Simulation summary

Compound; Symmetry; System; Method; Remark; Result; experiment
Pb3TiZr2O9; Cmmm; at 3 GPa; r2SCAN meta-GGA; -; theoretical Eg^dir 2.977 eV; -
ordered Mg0.5Zn0.5O; Cm; (100) plane strained biaxially by +1%; rigid-ion Morse (force field); -; cell volume per atom 11.9 Å³/atom; -
V2O3F; C2/m; -; r2SCAN meta-GGA; -; magnetic moment per atom 0.50 μB/atom; -
MoSeTe; P-3m1; (0001) plane strained biaxially by -1.2%; rev-vdW-DF2; -; relative change in the (0001) interplanar spacing 0.589 %; -
HfZrO4; P21; +3.6% biaxial strain in the (010) plane; DFT (PBEsol); -; theoretical Eg^dir 3.810 eV; -
TaNiSi; F-43m; -; r2SCAN meta-GGA; without LO-TO splitting; ω_max(Γ) 305 cm^-1; -
Ti3IrSi4; Pm; -; DFT (PBE); -; density of states within about 0.2 eV of the Fermi energy 0.553 states/eV per atom; -
SrVGeO5; C2/c; -; r2SCAN meta-GGA; -; largest on-site spin moment 1.020 Bohr magnetons; -
ordered HfSn0.5Ge0.5O4; Immm; -; DFT (PBEsol); -; "cell parameter a 6.248 angstrom; b 6.668 angstrom; lattice parameter c 6.714 angstrom; crystallographic density Dx 8.028 g/cm³; mean distance to the closest neighbouring atom 1.974 angstrom; minimum first-shell distance around Sn 2.016 angstrom"; -
GaB2N2P; P3m1; at 15 GPa; DFT (PBEsol); -; cell volume per atom 9.2 Å³/atom; -
TaW3N4; Amm2; -1% biaxial strain in the (001) plane; DFT (PBE); -; cell volume per atom 10.4 Å³/atom; -
face-centered cubic Au; -; -; DFT-LDA; -; cell volume per atom 16.6 Å³/atom; volume = 16.96 Å³/atom (diffraction)